Within GGA-PBE, Al₆PAs₃Sb₂ [Cm] (at p = 2 GPa) is found to have an average volume per atom of 24.3 Å^3/atom.
ScNbS₄ [I-4] was studied in PBE+D3(BJ), where its average volume per atom equals 25.8 Å^3/atom.
NbIrAl₂ [I-4m2] was studied in r²SCAN, where its average volume per atom equals 15.4 Å^3/atom.
GeSi₅C₆ [P31m] was studied in GGA-PBE, where its average volume per atom equals 10.8 Å^3/atom.
Within r²SCAN, ordered Ga₀.₅Al₁.₅O₃ [R3] is found to have an average volume per atom of 8.8 Å^3/atom.
Within SevenNet-0 (machine-learned potential), nickel is found to have an average volume per atom of 10.8 Å^3/atom. Experiment gives it a volume of 10.94 Å³/atom (diffraction).
Ni₂GeO₄F₂ [Pnma] was studied in r²SCAN, where its average volume per atom equals 10.3 Å^3/atom.
B₂NP [Cm] (-2.4% uniaxial strain parallel to [001]) was studied in PBE+D3, where its average volume per atom equals 9.7 Å^3/atom.
Ta₄VCN₄ [Cm] (-3% uniaxial strain parallel to [001]) was studied in PET-MAD-S 1.6 (machine-learned potential), where its average volume per atom equals 10.3 Å^3/atom.
ordered Cd₀.₅Hg₀.₅Te [P3m1] was studied in GGA-PBEsol, where its average volume per atom equals 34.6 Å^3/atom.
Within MACE-MPA-0 (machine-learned potential), TaNbMo2Al12 [Pmmm] (-2.4% uniaxial strain along [100]) is found to have an average volume per atom of 14.9 Å^3/atom.
Within SevenNet-0 (machine-learned potential), RuNiSi₄ [R-3m] (at p = 8 GPa) is found to have an average volume per atom of 13.6 Å^3/atom.
Within SCAN, yttrium oxychloride [P4/nmm] is found to have an average volume per atom of 16.8 Å^3/atom. In experiments on it, the volume is 16.75 Å³/atom (diffraction).
Within GGA-PBE, ordered Hg₀.₅Zn₀.₅S [P3m1] is found to have an average volume per atom of 23.5 Å^3/atom.
ordered Zr₀.₅Ti₀.₅O₂ [Pmn2₁] ((001) in-plane biaxial strain of +2%) was studied in rigid-ion Morse (force field), where its average volume per atom equals 19.4 Å^3/atom.
Within r²SCAN+D3(BJ), CdZnCl₂Br₂ [Cm] ((100) in-plane biaxial strain of +2%) is found to have an average volume per atom of 25.6 Å^3/atom.